Formula & Symmetry & experiment & Functional & Calculated energy gap [eV] \\
\hline
strontium tin oxide SrSn3O4 & P-62c & - & DD-r2SCANH with spin-orbit coupling & 2.84 \\
AgNbO3 (silver niobium oxide) & Cmcm & AgNbO3 (Pbcm): band gap = 2.8 eV (polycrystal, UV-vis absorption) & hybrid DFT (HSE06) & 2.42 \\
Ga2MoO6 & P42/mnm & - & DD-r2SCANH with spin-orbit coupling & 2.34 \\
Ag4TeSe2 & P1 & - & hybrid DFT (HSE06) & 0.77 \\
trechmannite (AgAsS2) & - & AgAsS2 (phase not stated): band gap = 2.11 eV (295 K, indirect, polarization parallel to crystal axis, indirect absorption edge) & DD-RSH-CAM with spin-orbit coupling & 2.35 \\
yttrium bismuth sulfide Y3BiS6 & P21 & - & DD-r2SCANH with spin-orbit coupling & 2.31 \\
NiSn3Ge8Te12 & P1 & - & hybrid DFT (HSE06) & 0.00 \\
FeCoSn4 intermetallic & I422 & - & DFT (r2SCAN) & 0.00 \\
Li2GeS3 (lithium metathiogermanate) & P61 & - & DD-RSH-CAM with spin-orbit coupling & 4.09 \\
lithium copper aluminum oxide Li4CuAl3O8 & R-3m & - & DFT (r2SCAN) & 1.10 \\
CsVOF4 (cesium oxotetrafluorovanadate(V)) & Pnma & - & DFT (r2SCAN) & 3.72 \\
potassium vanadium oxide K3V3O8 & P-3m1 & - & hybrid DFT (HSE06) & 2.74 \\
lead zinc telluride Pb15ZnTe16 & Im-3m & - & HSEsol & 0.63 \\
K2MoO4 (potassium molybdate(VI)) & C2/m & - & hybrid DFT (HSE06) & 6.02 \\
silver manganese fluoride AgMnF4 & P21/c & - & hybrid DFT (HSE06) & 3.01 \\
Fe3NiAs4 & Pm & - & r2SCAN+rVV10 & 0.00 \\
yttrium indium selenide Y2InSe & P63/mmc & - & r2SCAN+rVV10 & 0.00 \\
zinc beryllium oxide ZnBeO2 & I-42d & - & r2SCAN+rVV10 & 3.33 \\
Li5ICl4 & R-3m & - & hybrid DFT (HSE06) & 4.23 \\
La2Sn2O7 (lanthanum stannate) & P21/c & La2Sn2O7 (cubic, Fd-3m): optical gap = 3.93 eV (hydrothermal powder, 13 nm crystallites, from absorption edge, UV-vis diffuse reflectance) & r2SCAN+rVV10 & 2.56 \\
Mg4HfN4 & P-1 & - & hybrid DFT (HSE06) & 2.34 \\
sodium lanthanum titanium oxide NaLaTiO4 & P4/nmm & - & hybrid DFT (HSE06) & 4.25 \\
barium copper hafnium selenide Ba2Cu2HfSe5 & C2/m & - & r2SCANh & 0.83 \\
Gd12Al20O47S & P1 & - & hybrid DFT (HSE06) & 4.80 \\